Simulation summary

Mg3SiO4F2 (Pnma) was studied in r2SCAN+rVV10, where its volume equals 10.4 Å³ per atom. As measured, Mg3SiO4F2 (Pnma) has a volume of 10.38 Å³/atom (296 K, diffraction).

tetragonal Cd₂OTe (I-42d) was studied in r2SCAN, where its shear modulus equals 15 GPa and its Young's modulus equals 41 GPa.

orthorhombic AuIn₂Pd₂ (Cmc2₁) was studied in r2SCAN, where its net moment equals 0.00 μB per atom.

Within r2SCAN, trigonal Co₂Fe₇ (P-3m1) is found to have a magnetisation μ0M in r2SCAN of 2.50 T, a self-consistent anisotropy field in r2SCAN of 0.2 T, a self-consistent bound on the energy product in r2SCAN of 403 kJ/m³ and a self-consistent magnetic hardness κ in r2SCAN of 0.21.

Within r2SCAN+DMFT at 600 K with a fixed double counting, paramagnetic, orthorhombic GeMn₅ (Cmmm) is found to have a paramagnet's gap by DMFT of 0.0 eV, a largest instantaneous local moment along one axis by DMFT of 3.19 μB and a paramagnet's largest lasting local moment along one axis by DMFT of 2.80 μB.

tetragonal SiTeTh (I4/mmm) was studied in r2SCAN+rVV10, where its shear modulus equals 47 GPa and its Young's modulus equals 119 GPa.

Within r2SCAN, tetragonal Al₂NTi₆ (I4/mmm) is found to have a bulk modulus of 143 GPa.

Within the RPA on formation and cohesion (on r2SCAN's orbitals), orthorhombic HfNZr₃ (Pmn2₁) (remark: from hcp Zr) is found to have a formation energy by the RPA of -0.766 eV per atom.

Within derived from r2SCAN and from the RPA on formation and cohesion (on r2SCAN's orbitals), rhombohedral AuPd (R-3m) is found to have a disagreement between the RPA's formation energy and the functional's of 0.004 eV per atom.

cubic Fe₂NTa₄ (Fd-3m) was studied in r2SCAN, where its shear modulus equals 134 GPa and its Young's modulus equals 339 GPa.

Within the RPA on formation and cohesion (on r2SCAN's orbitals), Zr3Zn (Pm-3m) is found to have a cohesive energy by the RPA of 4.84 eV per atom.

trigonal CoITm (P-3m1) was studied in r2SCAN+rVV10 (remark: 4f moments left out), where its net moment of a free layer equals 16.5 μB per nm².

the (010) orthorhombic Co₅Mn surface (Cmmm) was studied in r2SCAN, where its work function equals 4.72 eV.

Within r2SCAN, orthorhombic GeLaRh (Pnma) is found to have an energy of formation of -0.95 eV per atom.

Within HSE06, MgIn2Se2S2 (R-3m) is found to have a calculated least direct gap of 2.13 eV and a calculated band gap with spin-orbit coupling of 2.08 eV.

Within derived from the RPA on the spins' coupling (on r2SCAN+U's orbitals), CaCo4(TeO3)4Br2 (C2/c) (remark: too small to rank the orders) is found to have a lead of the best antiparallel order over parallel spins by the RPA of 2.9 meV per magnetic atom.